Computed values

* uraninite (UO2): B3LYP lattice parameter along the a axis 5.523 Å [experiment: a = 5.468 Å]
* dolomite CaMg(CO3)2 (R-3): rev-vdW-DF2 calculated smallest direct gap 5.47 eV
* B2 TlBr: r2SCANh calculated VBM–CBM gap 2.80 eV [experiment: band gap 2.68 eV (CsCl type, indirect)]
* YAg (No. 221): rev-vdW-DF2 atomic volume 23.5 Å³/atom [experiment: volume 23.70 Å³/atom (diffraction)]
* rutile FeF2 (No. 136), structure optimized with r2SCAN+U: RPA incompressibility 107 GPa [experiment: bulk modulus 103.7 GPa (298 K, from measured elastic constants)]
* ThSi2 (No. 191): PBE0 ΔE_f -0.66 eV per atom [experiment: formation enthalpy -174.1 kJ/mol (hexagonal, 298 K)]
* Na2Zn3(SeO3)4 (No. 15): r2SCAN+rVV10 ΔE_f -1.34 eV per atom
* K2Mn(SO4)2·2H2O (No. 2): HSEsol ΔE_f -1.69 eV per atom [experiment: K2Mn(SO4)2(H2O)2 (phase not stated): formation enthalpy -743.7 kcal/mol (298 K)]
* C15 LuFe2: HSEsol atomic volume 16.4 Å³/atom
* HfRh (No. 221): r2SCAN+D3 ΔE_f -0.88 eV per atom [experiment: formation enthalpy -192 kJ/mol (give or take 0.023)]
* Ti2GaN (No. 194): r2SCAN ΔE_f -1.33 eV per atom
* CoSb2O6 (P42/mnm): vdW-DF3-opt2 ΔE_f -1.38 eV per atom
* CsLu7Se11 (Cmce), on the r2SCAN+rVV10 structure: B3LYP calculated VBM–CBM gap 2.69 eV
* ZrIrSn (No. 190): HSEsol ΔE_f -0.96 eV per atom
* cubic Sc2O3 (No. 206): r2SCAN+D3 lattice parameter along the a axis 9.807 Å [experiment: a = 9.845 Å (cubic)]
* Sn2P2S6 (Pc), on the r2SCAN structure: an optimally tuned hybrid with spin-orbit coupling calculated VBM–CBM gap 3.08 eV
* ScF3 (No. 221): r2SCAN optical dielectric constant 2.12
* CuSO4·5H2O (No. 2): BLYP net magnetic moment μ 0.05 μB per atom
* BaTi4O9 (No. 59): revPBE atomic volume 13.0 Å³/atom
* diopside (CaMgSi2O6): HSE06+D3 atomic volume 10.7 Å³/atom [experiment: volume 10.98 Å³/atom (diffraction)]
* hexagonal NbSi2: vdW-DF3-opt2 atomic volume 14.7 Å³/atom [experiment: volume 14.60 Å³/atom (diffraction)]
* topaz-OH (Al2SiO4(OH)2) (No. 62): rVV10 incompressibility 151 GPa
* demicheleite-(Br) (BiSBr) (No. 62), geometry optimized at the r²SCAN+rVV10 level: G0W0@r2SCAN calculated smallest direct gap 3.07 eV [experiment: BiSBr (Pnma): smallest direct gap 2.25 eV (nanostructure, optical absorption)]
* MnSiO3 clinopyroxene: LDA effective isotropic shear modulus μ 38.2 GPa, Young's modulus (isotropic average) 100 GPa, Poisson coefficient ν in the isotropic approximation 0.310, elastic constant C11 127 GPa, elastic constant C12 54.2 GPa, elastic constant C13 70.1 GPa